orthorhombic Pd<sub>12</sub>Sn<sub>3</sub>Sb (space group Fmm2) by PET-MAD-S 1.6 (machine-learned potential) (remark: without LO-TO splitting) → maximum zone-center phonon frequency (no LO-TO splitting) 195 cm^-1
rhombohedral Au<sub>6</sub>In<sub>5</sub>Bi (space group R32) by LDA → mean density of states in a window of roughly ±0.4 eV centred on E<sub>F</sub> 0.369 states/eV per atom
monoclinic TaTi<sub>5</sub>O<sub>12</sub> (space group C2/m) by BEEF-vdW → mean density of states in a window of roughly ±0.4 eV centred on E<sub>F</sub> 0.503 states/eV per atom
orthorhombic IrCo<sub>5</sub>Ag<sub>2</sub> (space group Amm2), -1% uniaxial strain along [001] by r2SCAN → net magnetization 1.4 μB per atom
rhombohedral CrNb<sub>2</sub>AlC<sub>3</sub> (space group R3m) by OFR2 → computed VBM–CBM gap 0.0 eV
hexagonal PtAg<sub>3</sub> (space group P6<sub>3</sub>/mmc), started as P63/mmc by PET-OMAD-S (machine-learned potential) → Debye temperature from elastic constants 180.1 K
NbAg3Zn2 (space group P4/mmm) by PET-OMat-S (machine-learned potential) → Voigt–Reuss–Hill shear modulus 31.76 GPa, E<sub>VRH</sub> 86.52 GPa, elastic stiffness constant C<sub>11</sub> 167.3 GPa, elastic stiffness constant C<sub>12</sub> 69.36 GPa, elastic stiffness constant C<sub>13</sub> 89.29 GPa, elastic stiffness constant C<sub>33</sub> 117.6 GPa
VO2 (space group Pnma) by PBEsol → density 2.951 g/cc, average nearest-neighbour interatomic distance 1.789 Å, lattice parameter a 5.873 Å, b-axis lattice constant 3.796 Å, c lattice constant 8.374 Å, mean V-site bond distance (CN = 5) 1.850 Å [lab value: VO2 (P21/c): density = 4.65 g/cm³]
orthorhombic CsMg<sub>3</sub>CdP<sub>3</sub> (space group Pmm2) by LDA → directionally averaged hole effective mass (harmonic mean) 0.821 m₀
trigonal Sn<sub>3</sub>Br<sub>2</sub>I<sub>4</sub> (space group P-3m1), at 6 GPa by r2SCAN+rVV10 → lattice parameter a 4.120 Å, c lattice constant 19.37 Å, density 5.970 g/cc, average nearest-neighbour interatomic distance 3.001 Å, minimum distance from Br to its nearest neighbors 2.903 Å, longest Br–neighbour distance in the first coordination sphere 2.903 Å
Ag2AuIn4 (space group C2/m) by vdW-DF3-opt1 → enthalpy of formation -0.1 eV/atom
monoclinic ordered PbCdS<sub>0.5</sub>Se<sub>1.5</sub> (space group Cm) by HSE06 → computed VBM–CBM gap 1.1 eV
zinc-blende aluminium nitride by vdW-DF-cx (remark: doubtful) → directionally averaged hole effective mass (harmonic mean) 0.663 m₀
monoclinic Sc<sub>6</sub>BC (space group P2/m) by r2SCAN → lattice parameter a 6.073 Å, b-axis lattice constant 3.253 Å, c lattice constant 8.468 Å, density 2.941 g/cc, average nearest-neighbour interatomic distance 2.534 Å, β angle of the conventional unit cell 99.05 degrees
monoclinic ordered Sn<sub>0.5</sub>Ge<sub>0.5</sub>S<sub>0.5</sub>Te<sub>0.5</sub> (space group Pm), -3% uniaxial strain along [010] by TM (remark: doubtful: the gap is so narrow that the bands may be inverted) → directionally averaged hole effective mass (harmonic mean) 0.321 m₀
RaSnH6 (space group R-3) by PET-MAD-S 1.6+D3(BJ) (machine-learned potential) → mean atomic volume 14 Å^3/atom
trigonal V<sub>2</sub>SnO<sub>6</sub> (space group P-31m), spins ferromagnetic by r2SCAN → lattice parameter a 4.886 Å, c lattice constant 4.519 Å, density 5.627 g/cc, average nearest-neighbour interatomic distance 1.935 Å
trigonal MgAl<sub>2</sub>SnO<sub>6</sub> (space group P-3m1) by rev-vdW-DF2 → enthalpy of formation -2.6 eV/atom
SiSe2 (space group P21/c), -3% uniaxial strain along [010] by MACE-MPA-0 (machine-learned potential) → strain-induced change in total energy 1.606 meV/atom, axial stress under uniaxial loading (tensile positive) -0.625 GPa
monoclinic Pt<sub>4</sub>MgGa<sub>5</sub> (space group Cm), -1% uniaxial strain along [001] by r2SCAN → longest Pt–neighbour distance in the first coordination sphere 3.067 Å, average transverse strain 0.368 %
trigonal ZnHg<sub>2</sub>SSe<sub>2</sub> (space group P3m1) by PBEsol → mean atomic volume 21 Å^3/atom
orthorhombic Au<sub>7</sub>AgCuSn<sub>3</sub> (space group Imm2) by PBEsol → enthalpy of formation -0.1 eV/atom
trigonal BaBe<sub>2</sub>CdB<sub>2</sub>O<sub>6</sub>F<sub>2</sub> (space group P-3) by DD-r2SCANH → computed minimum direct band gap 8.428 eV
tetragonal GeBi<sub>2</sub>Te<sub>4</sub> (space group I-4m2) by PBEsol → mean atomic volume 32 Å^3/atom [lab value: GeBi2Te4 (R-3m): volume = 29.61 Å³/atom (diffraction)]